DFT results

K₂LiGaAs₂ in Cmce, #64, cadmium replacing gallium, 1 out of 4 / DFT-HSE06 / calculated widest gap near the Fermi level 1.430 eV / calculated gap between filled and empty levels 0.000 eV
Rb₂VMnF₆ in Fm3̄m, #225 / DSH / calculated widest gap near the Fermi level 5.899 eV / calculated gap between filled and empty levels 5.899 eV / largest spin moment on one atom 4.710 μB
Ba₃MgFe₂O₉ in P3̄m1, #164 / MN12-SX / calculated widest gap near the Fermi level 1.508 eV / calculated gap between filled and empty levels 1.508 eV / largest spin moment on one atom 2.700 μB
CaPdO₃ in P6₃22, #182, sodium replacing calcium, 1 out of 6 / DSH (remark: doubtful: the k-mesh, or the interpolation on it, may be too coarse) / calculated widest gap near the Fermi level 3.648 eV
CoS2Cl2 in C2/m, P substituting for S (3-fold site), 1 in 12 / DD-RSH-CAM (remark: doubtful: the cells may be in different spin or electronic states, so their differences needn't come from the stated change) / calculated widest gap near the Fermi level 0.783 eV / calculated gap between filled and empty levels 0.769 eV / largest spin moment on one atom 0.578 μB
dizinc titanate in P4₃22, #95, phosphorus replacing oxygen (next to 1 Ti and 3 Zn), 1 out of 16 / DD-PBE0 (remark: doubtful) / calculated widest gap near the Fermi level 1.064 eV / net spin moment of the cell 0.500 μB / largest spin moment on one atom 0.205 μB [experiment: undoped Zn2TiO4 (cubic inverse spinel, Fd-3m): optical gap 3.44 eV (direct Tauc plot, phase assigned within multiphase powder, diffuse reflectance Tauc plot)]
BaSrHgSn in F4̄3m, #216 / DFT-HSE06 / calculated widest gap near the Fermi level 0.503 eV / calculated gap between filled and empty levels 0.503 eV
LiCaAlN₂ in P2₁/c, #14, bismuth replacing calcium, 1 out of 8 / HSEsol / calculated widest gap near the Fermi level 1.696 eV / calculated gap between filled and empty levels 0.972 eV / net spin moment of the cell 1 μB / largest spin moment on one atom 0.118 μB
yttrium vanadate in I4₁/amd, #141, platinum replacing vanadium, with 16.7% platinum / LAK / calculated widest gap near the Fermi level 0.992 eV / calculated gap between filled and empty levels 0.992 eV [experiment: undoped YVO4 (I41/amd): optical gap 4.0 eV (absorption edge, approximate)]
Ta2VO6 in C2/m, neutral V vacancy, 36-atom cell / DFT-HSE06 (remark: doubtful: two programs disagree under PBEsol) / calculated widest gap near the Fermi level 1.934 eV / net spin moment of the cell 7 μB
Cs₂Al₂As₂O₉ in P1̄, #2, silicon replacing arsenic, 1 out of 4 / HSE03 / calculated widest gap near the Fermi level 3.328 eV / calculated gap between filled and empty levels 2.342 eV / net spin moment of the cell 1 μB / largest spin moment on one atom 0.709 μB
Mg2ScNbO6 in R3, Sn substituting for Nb, 1 in 4 / DFT-HSE06 (remark: doubtful: the run may have ended in a false, metastable or unconverged electronic or spin state) / calculated widest gap near the Fermi level 5.213 eV / calculated gap between filled and empty levels 0.000 eV / largest spin moment on one atom 0.132 μB
WMo3S8 in P-6m2 / M06-HF / calculated widest gap near the Fermi level 6.142 eV / calculated gap between filled and empty levels 6.142 eV
chalcopyrite zinc silicon diphosphide in I4̄2d, #122, calcium replacing zinc, 1 out of 8 / DD-r2SCANH / calculated widest gap near the Fermi level 1.975 eV / calculated gap between filled and empty levels 1.975 eV [experiment: undoped ZnSiP2 (chalcopyrite, I-42d): band gap 2.07 eV]
Cd₅Zn₃Se₂Te₆ in R3m, #160, neutral selenium self-interstitial, 48-atom supercell / r2SCANh / calculated widest gap near the Fermi level 1.305 eV / calculated gap between filled and empty levels 1.305 eV
Pb4Sn2Se3Te3 in P1, neutral Te-on-Se antisite (site 2 of 3), 24-atom cell / DFT-HSE06 / calculated widest gap near the Fermi level 0.418 eV / calculated gap between filled and empty levels 0.418 eV
rock-salt YN in Fm-3m, Pd substituting for Y, 1 in 16 / DFT-HSE06 (remark: doubtful: a hybrid seldom loses a moment, so this one has probably kept a false state from its start) / calculated widest gap near the Fermi level 0.575 eV / calculated gap between filled and empty levels 0.000 eV / net spin moment of the cell 0.000 μB / largest spin moment on one atom 0.000 μB [experiment: undoped YN (Fm-3m): band gap 1.5 eV]
InGa₅S₆ in P3m1, #156 / DFT (LDA) / calculated widest gap near the Fermi level 1.100 eV / calculated gap between filled and empty levels 1.100 eV
KZn₂BO₃Br₂ in R32, #155, antimony replacing zinc, 1 out of 14 / r2SCAN+D3(BJ)-ATM / calculated widest gap near the Fermi level 2.561 eV / calculated gap between filled and empty levels 0.000 eV [experiment: undoped KZn2BO3Br2 (R32): optical gap 6.01 eV (UV absorption edge)]
GeSi₆ in I4₁/amd, #141, arsenic replacing silicon (site 2 of 3), with 4.17% arsenic / DFT-HSE06 / calculated widest gap near the Fermi level 0.551 eV / calculated gap between filled and empty levels 0.000 eV
Bi₂Ge₃O₉ in P6₃/m, #176 / HSE06+D3(BJ) / calculated widest gap near the Fermi level 4.527 eV / calculated gap between filled and empty levels 4.527 eV
Hf₂Zr₃S₇Se₃, vanadium replacing hafnium (next to 2 S and 4 Se) in a sheet, 1 out of 4 / vdW-DF-C09 (remark: doubtful) / calculated widest gap near the Fermi level 0.261 eV
CdZn5O6 in Pm / DFT-HSE06 / calculated widest gap near the Fermi level 1.989 eV / calculated gap between filled and empty levels 1.989 eV
Hg2Zn4SeTe5 in Cm, neutral Te-on-Hg antisite (next to 2 Se and 2 Te), 36-atom cell / optB86b-vdW+U / calculated widest gap near the Fermi level 0.496 eV / calculated gap between filled and empty levels 0.496 eV
Rb₂LiAsO₄ in P2₁, #4, strontium replacing rubidium (7-fold site), 1 out of 8 / DFT-HSE06 / calculated widest gap near the Fermi level 2.159 eV / calculated gap between filled and empty levels 1.782 eV / net spin moment of the cell 1 μB / largest spin moment on one atom 0.239 μB
Cs₂TeI₄ in I4/mmm, #139, bismuth replacing tellurium, 1 out of 4 / DFT-HSE06 / calculated widest gap near the Fermi level 1.820 eV / calculated gap between filled and empty levels 1.820 eV / net spin moment of the cell 1 μB / largest spin moment on one atom 0.436 μB
VP2O7 in P1, Cl substituting for O (site 2 of 4), 1 in 28 / DSH / calculated widest gap near the Fermi level 5.824 eV / calculated gap between filled and empty levels 5.824 eV / net spin moment of the cell 5 μB / largest spin moment on one atom 1.568 μB
ScSi₂TaO₈ in I4̄, #82 / DFT-HSE06 / calculated widest gap near the Fermi level 5.274 eV / calculated gap between filled and empty levels 5.274 eV
chalcopyrite-type CuPN₂ / PBEsol+SOC / calculated widest gap near the Fermi level 1.777 eV / calculated gap between filled and empty levels 1.777 eV
MgPb5S2Se4 in P-1, neutral Se vacancy (next to 6 Pb), 36-atom cell / DFT-HSE06 / calculated widest gap near the Fermi level 0.490 eV / calculated gap between filled and empty levels 0.490 eV
MgCdSe2 in P-4m2, P substituting for Se, 1 in 16 / WC / calculated widest gap near the Fermi level 1.284 eV / calculated gap between filled and empty levels 0.000 eV
Cd4Zn3Se2Te5 in R3m, neutral Cd vacancy (next to 4 Te), 42-atom cell / DFT-HSE06 (remark: doubtful: the moment doesn't fit the electron count, so bands are partly filled on this k-mesh) / calculated widest gap near the Fermi level 0.727 eV / calculated gap between filled and empty levels 0.000 eV / net spin moment of the cell 0.575 μB / largest spin moment on one atom 0.094 μB